Calculated properties

1. Li4H16As3PC4O12 (No. 1): r²SCAN+D4 (remark: doubtful: the cell isn't fully relaxed) volume per atom 10.3 A^3/atom
2. Cu2Te (No. 63), (010)-plane biaxial strain: +1%: rVV10 volume per atom 20.5 A^3/atom
3. oxammite (C2H10N2O5), P = 8 GPa: PET-MAD-S 1.6+D3(BJ) (machine-learned potential) volume per atom 6.4 A^3/atom [experimental value: C2H10N2O5 (P21212) at ambient pressure: volume = 8.30 Å³/atom (diffraction)]
4. Nb2MoSi2 (No. 127): PET-OMat-S (machine-learned potential) volume per atom 15.6 A^3/atom
5. Ta3O8 (Pmma), -0.75% uniaxial strain along [010]: HSE06 volume per atom 13.3 A^3/atom [experimental value: unstrained Ta3O8 (Pmma): volume = 13.02 Å³/atom (diffraction)]
6. C24H20Si (No. 114), (110)-plane biaxial strain: +1%: r²SCAN+D3(BJ) (remark: doubtful: the cell isn't fully relaxed) volume per atom 9.6 A^3/atom [experimental value: unstrained C24H20Si (P-421c): volume = 10.29 Å³/atom (293 K, diffraction)]
7. UBi2O6 (No. 164), (0001)-plane biaxial strain: +3%: PBEsol volume per atom 14.1 A^3/atom
8. CdHg3Se2Te2 (No. 35): PBEsol volume per atom 31.6 A^3/atom
9. SrCr2NiF8 (No. 65): MACE-MPA-0 (machine-learned potential) volume per atom 14.3 A^3/atom
10. Re3Pt (No. 221): rMS-RPBEl volume per atom 14.5 A^3/atom
11. Ga3AlAs3Sb (R3m), +2.4% biaxial strain in the (0001) plane: PBEsol volume per atom 25.1 A^3/atom
12. MgBeSi2As4 (No. 82): LAK volume per atom 21.7 A^3/atom
13. rhombohedral PbZrO3 (No. 161): r2SCAN volume per atom 14.5 A^3/atom [experimental value: PbZrO3 (Pbam): volume = 14.25 Å³/atom (300 K, diffraction)]
14. GeSiC (No. 164), (0001)-plane biaxial strain: -3.6%: rev-vdW-DF2 volume per atom 14.0 A^3/atom
15. La4RuAg2 (No. 12), P = 6 GPa: PBEsol volume per atom 23.2 A^3/atom
16. WMnFeZn (No. 216): OFR2 volume per atom 12.2 A^3/atom
17. Mg2MnAs2O8 (No. 2): PBEsol volume per atom 12.4 A^3/atom
18. MgMo5Se8 (F-43m): HSE06 volume per atom 21.2 A^3/atom
19. C6H8Al2O4 (P-1), at 3 GPa: PET-OMat-S+D3(BJ) (machine-learned potential) volume per atom 8.6 A^3/atom
20. IrCu4Ag4 (No. 139): PBEsol volume per atom 14.1 A^3/atom
21. CrPt2In (No. 123), (001)-plane biaxial strain: -2.4%: r2SCAN volume per atom 15.9 A^3/atom
22. Cs2Sr2PAs (No. 99): HSE06 volume per atom 40.4 A^3/atom
23. KSrBi (No. 129): PBEsol volume per atom 44.7 A^3/atom
24. CsNaCd2Sb2 (No. 164), uniaxially strained by +3% along [1-100]: PET-MAD-S 1.6 (machine-learned potential) volume per atom 33.0 A^3/atom
25. C7H6Cl4N2O2 (No. 9), P = 2 GPa: r²SCAN+D3(BJ) volume per atom 11.7 A^3/atom [experimental value: C7H6Cl4N2O2 (Cc) at ambient pressure: volume = 13.28 Å³/atom (295 K, diffraction)]
26. Sr2NaAuO4 (P4/mmm): HSE06 volume per atom 14.8 A^3/atom
27. NbInF3 (No. 221): PBEsol (remark: doubtful: two programs disagree under PBEsol) volume per atom 15.3 A^3/atom
28. ScZr5 (Cm), at 1 GPa: r2SCAN volume per atom 23.3 A^3/atom
29. Ba2SrScO6 (No. 225), P = 6 GPa: OFR2 volume per atom 15.5 A^3/atom
30. Sc2H2ClBr3 (No. 156): rev-vdW-DF2 volume per atom 18.7 A^3/atom
31. Ag3Cl5 (No. 12): vdW-DF2 volume per atom 26.6 A^3/atom
32. CuHf (No. 221): PET-OMat-S (machine-learned potential) volume per atom 16.9 A^3/atom